Computed values

When a neutral Te vacancy (6-fold site) in As2Te (P-3m1) (63-atom simulation cell, Te-rich chemical potentials) is calculated with HSE06+D3(BJ) (remark: doubtful: it includes the strain energy of another functional's geometry), the formation energy is 1.67 eV.
When Si incorporated on the Al sublattice in AlFe2Mn (I4/mmm) (1 of 8 replaced) is calculated with DFT (r2SCAN) (remark: doubtful: the moment doesn't fit the electron count, so bands are partly filled on this k-mesh), the net spin moment of the cell is 2.127 μB and the largest spin moment on one atom is 3.158 μB.
When neutral Hf on the Mg site in HfMgO3 (R-3) (supercell size: 40 atoms, reference: pure elements) is calculated with PET-OMat-S (machine-learned potential), the formation energy is 1.52 eV.
When a free-standing 2D crystal of Fe2Te (P-3m1) (1 monolayer) is calculated with HSE06+D3(BJ) (remark: doubtful), the work function is 4.09 eV.
We ran r²SCANh on SrScAgSe3 (Cmcm) and found that its median energy of the optical transitions is 5.387 eV.
When the Bi2LaSb2 (100) surface (Cmcm) (slab thickness = 6.7 Å) is calculated with DFT (r2SCAN), the density of states within about 0.2 eV of the Fermi level is 0.354 states/eV per atom.
When CoNi7 (Fm-3m) is calculated with MS0, the magnetic moment is 0.87 μB/atom.
When a neutral Ag vacancy in Ti3AgCu4 (Pmm2) (32-atom cell) is calculated with N12, the density of states within about 0.4 eV of the Fermi level is 0.935 states/eV per atom.
We ran LAK on Mn substituting for Pt in PtIn2 (Fm-3m) (1 in 8) (remark: doubtful: it includes the strain energy of another functional's geometry) and found that its substitution energy is 2.31 eV.
When Cu3Ge (Pm-3m) is calculated with DFT (r2SCAN), the lattice constant a is 3.674 Å, the density is 8.816 g/cm³, the mean distance to the nearest neighbour is 2.598 Å and the mean distance from Ge to its 12 nearest neighbours is 2.598 Å.
We ran hybrid DFT (HSE06) on Br3NiRb (P63/mmc) (remark: not the ground state) and found that its volume is 30.4 Å³/atom. Experimentally, it has a volume of 28.40 Å³/atom (diffraction).
When a neutral Ga vacancy in GaIrZr4 (I422) (supercell size: 24 atoms, reference: pure elements) is calculated with PET-OMAD-S (machine-learned potential), the formation energy is 2.18 eV.
When a (001) thin film of Na2O3Ti (ca. 8 Å thick) is calculated with optB86b-vdW, the ionization potential is 5.15 eV.
We ran SOGGA on Cu substituting for Co in CoAgAl2 (I-4m2) (1 in 9) and found that its density of states within about 0.4 eV of the Fermi level is 0.402 states/eV per atom.
When Rh incorporated on the Ru sublattice in double perovskite La2NaO6Ru (1 of 4 replaced) is calculated with optB88-vdW (remark: not the ground state; doubtful: it includes the strain energy of another functional's geometry), the substitution energy is 1.51 eV.
We ran DFT (LDA) on the FO7Ta3 (010) surface (Cmmm) (slab thickness = 16.0 Å) and found that its ionization potential is 5.76 eV.
When the As2BIn3Sb2 (010) surface (Cm) (slab thickness = 4.2 Å) is calculated with DFT (r2SCAN), the ionization potential is 5.15 eV.
When HfN2Zr3 (Amm2) is calculated with DFT (PBEsol), the lowest optical phonon at the zone centre (negative if imaginary) is 40.99 cm⁻¹.
When the LaNO2Sc2 (11-20) surface (P-3m1) (slab thickness = 8.0 Å) is calculated with DFT (r2SCAN), the density of states within about 0.2 eV of the Fermi level is 0.363 states/eV per atom.
We ran DFT (PBEsol) on CaCdMg2Te4 (I4/mmm) and found that its shear modulus (Hill average) is 27.03 GPa, its Young's modulus (Hill average) is 68.34 GPa, its elastic constant C11 is 93.53 GPa, its elastic constant C12 is 22.98 GPa, its elastic constant C13 is 26.25 GPa and its elastic constant C33 is 97.04 GPa.
When the GaPdRuZr (100) surface (I-4m2) (slab thickness = 6.3 Å) is calculated with HSEsol, the work function is 4.10 eV.
When a neutral Sn vacancy (next to 2 Ge and 2 Sn) in Sn3Ge7Si2 (C2) (36-atom cell, from the pure elements) is calculated with SevenNet-0 (machine-learned potential), the formation energy is 0.57 eV.
When Ag3Au12Zn (P4/mmm) is calculated with BEEF-vdW, the density of states within about 0.4 eV of the Fermi level is 0.284 states/eV per atom.
We ran DFT (PBEsol) on the F4Zr (001) surface (P21/c) (slab thickness = 7.7 Å) and found that its electron affinity is 5.13 eV.